Ca₃SeTe₂ (space group P6̄m2) was studied in LDA, where its effective mass of electrons equals 0.48 m_0.

Within GGA-PBE, YAl₇N₈ (space group Cmmm) (remark: doubtful) is found to have an effective mass of electrons of 0.40 m_0.

Within GGA-PBE, Ga₃AlAs₄ (space group Cm) ([001] axis strained by +4.5%, remaining dimensions unchanged) (remark: doubtful: the gap is so narrow that the bands may be inverted) is found to have an effective mass of electrons of 0.03 m_0.

Within GGA-PBE, cubic SrTiO3 (space group Pm-3m) is found to have an effective mass of electrons of 0.56 m_0. Measurements on SrTiO3 (Pm-3m) find an electron mass of 1.8 mₑ (roughly, a density-of-states mass, at light doping, below 9 K, from the electronic specific heat, on Nb-doped single crystals).

wolframite-type magnesium tungstate (space group P2/c) was studied in GGA-PBEsol, where its effective mass of electrons equals 2.27 m_0.

Within r²SCAN+rVV10, Ga2AlB3N6 (space group R3) is found to have an effective mass of electrons of 0.55 m_0.

Lu2CH2 (space group I-4m2) was studied in r²SCAN, where its effective mass of electrons equals 1.49 m_0.

SiGe (space group Imm2) (+1% biaxial strain in the (010) plane, other dimensions held) was studied in GGA-PBEsol, where its effective mass of electrons equals 0.25 m_0.

CsTlF₃ (space group Fm3̄m) was studied in LDA, where its effective mass of electrons equals 0.59 m_0.

Within GGA-PBE, VCoSi (space group F-43m) is found to have an effective mass of electrons of 0.37 m_0.

Within vdW-DF2, CdHgBe₃Se₅ (space group Imm2) ([100] axis strained by +2.4%, remaining dimensions unchanged) is found to have an effective mass of electrons of 0.14 m_0.

W₂Mo₂S₅Se₃ (space group Pm) was studied in GLLB-SC, where its effective mass of electrons equals 0.65 m_0.

Al₃P₂As (space group P3m1) was studied in GGA-PBEsol, where its effective mass of electrons equals 0.32 m_0.

Within r²SCAN, MgLaLuO₄ (space group I4mm) (pressure: 6 GPa) is found to have an effective mass of electrons of 0.54 m_0.

La2YScO6 (space group Amm2) (at 15 GPa) was studied in GGA-PBEsol (remark: doubtful), where its effective mass of electrons equals 2.24 m_0.

Within PBE+U, NbVO₅ (space group Cm) (+2.25% [010]/[100] shear strain) is found to have an effective mass of electrons of 1.46 m_0.